crystal	symmetry	system	theory	remark	result	experiment
Cs2Pt	P63/mmc	no spin	r²SCAN	-	ρ 6.71 g/cm³; cohesive energy 2.43 eV per atom	-
KVH3	Pm-3m	-	PBE	-	calculated band-gap energy 1.6 eV	-
tetragonal LiCuO	I4/mmm, tetragonal	-	PBE	-	ΔHf -1.2 eV per atom	formation enthalpy = -391.9 kJ/mol (powder, 298 K, oxide melt drop solution calorimetry)
rhombohedral CeSnPN	R-3m, rhombohedral	-	HSE06	-	calculated Eg^dir 0.86 eV	-
orthorhombic Er2CuSi3	Fmmm, orthorhombic	-	PBE	4f levels left out	calculated band-gap energy 0.0 eV	-
tetragonal Ga2ReO6	P42/mnm, tetragonal	-	r²SCAN	-	ρ 7.59 g/cm³; ΔE vs. competing phases 61 meV atom⁻¹; cohesive energy 5.25 eV per atom	-
triclinic BaBeSi2Te6	P1, triclinic	-	HSEsol	-	volume per atom 31 Å³/atom	-
trigonal Li2Ba2AcN3	P3m1, trigonal	-	rev-vdW-DF2	-	volume per atom 21 Å³/atom	-